## Nb2Ru5GaSi2 (space group P4/mbm)
r2SCAN results
volume: 14.3 Å3/atom

## orthorhombic Au2RbSbSe4 (space group I222)
r²SCAN+rVV10 results
volume: 30.6 Å3/atom

## Ni9ZnSi2 (space group P4/mmm)
r2SCAN results
volume: 10.6 Å3/atom

## Ti2O3 (space group C2/m)
r²SCAN+U results
volume: 9.8 Å3/atom
experiment: Ti2O3 (R-3c): volume 10.53 Å³/atom (diffraction)

## Mg2Pt4B (space group Cmmm)
r2SCAN results
volume: 14.9 Å3/atom

## YFeCrO5 (space group P21/c)
r²SCAN+U results
volume: 11.2 Å3/atom

## BaLa2Ni4Ga2 (space group C2/m)
r2SCAN results
volume: 20.5 Å3/atom

## Tl2CrCl5 (space group P4/mmm)
r²SCAN+U+rVV10 results
volume: 27.8 Å3/atom

## orthorhombic AuZnKSe2 (space group Cmme)
r²SCAN+rVV10 results
volume: 26.0 Å3/atom

## trigonal EuSr2Se3 (space group P-3m1)
r²SCAN+rVV10 results
volume: 29.7 Å3/atom

## hexagonal InNb4SiC2 (space group P-6m2)
r2SCAN results
volume: 14.9 Å3/atom

## PdPtCu6 (space group P4/mmm)
r2SCAN results
volume: 12.4 Å3/atom

## tetragonal Mn2MoGeN (space group P4/mbm)
r2SCAN results
volume: 12.4 Å3/atom

## cubic InCuPdMg (space group F-43m)
r2SCAN results
volume: 16.2 Å3/atom

## tetragonal Cr3Mo4 (space group I4/mmm)
r2SCAN results
volume: 14.4 Å3/atom

## (C4H4N2)(C6H2O2F4) (space group P-1)
r²SCAN+rVV10 results
volume: 10.0 Å3/atom
experiment: volume 10.81 Å³/atom (294 K, diffraction)

## Ta5VMn4 (space group P4/mmm)
r2SCAN results
volume: 14.4 Å3/atom

## cubic GaYCs2I6 (space group Fm-3m)
r²SCAN+rVV10 results
volume: 45.6 Å3/atom

## IOF3 (space group P212121)
r²SCAN+rVV10 results
volume: 14.8 Å3/atom

## tetragonal ZnTiZrHf (space group P4mm)
r2SCAN results
volume: 19.2 Å3/atom

## K2EuCuCl6 (space group I4/mmm)
r²SCAN+rVV10 results
volume: 27.3 Å3/atom

## trigonal RbSbAs2O8 (space group P-3)
r2SCAN results
volume: 16.1 Å3/atom

## Zr4FeCo3 (space group I4/mmm)
r2SCAN results
volume: 16.4 Å3/atom

## monoclinic In6IBr5 (space group C2/m)
r²SCAN+rVV10 results
volume: 33.9 Å3/atom

## triclinic C11H9FN2O5 (space group P-1)
r²SCAN+rVV10 results
volume: 9.7 Å3/atom

## monoclinic Bi4In2YBa2 (space group C2/m)
r²SCAN+rVV10 results
volume: 34.8 Å3/atom

## tetragonal Pt15Mg4Sc (space group P4/mmm)
r2SCAN results
volume: 15.3 Å3/atom

## orthorhombic Pd4Y3Ca3 (space group Amm2)
r2SCAN results
volume: 24.6 Å3/atom

## tetragonal Rh3TaLa2As4 (space group P-4m2)
r2SCAN results
volume: 19.3 Å3/atom

## monoclinic Pb2TiO9As2 (space group P2_1/c)
r2SCAN results
volume: 13.6 Å3/atom

## tetragonal Zn4Au3AgBa2 (space group P-4m2)
r2SCAN results
volume: 22.7 Å3/atom

## trigonal Cd2K2Ge2O7 (space group P-31m)
r2SCAN results
volume: 14.0 Å3/atom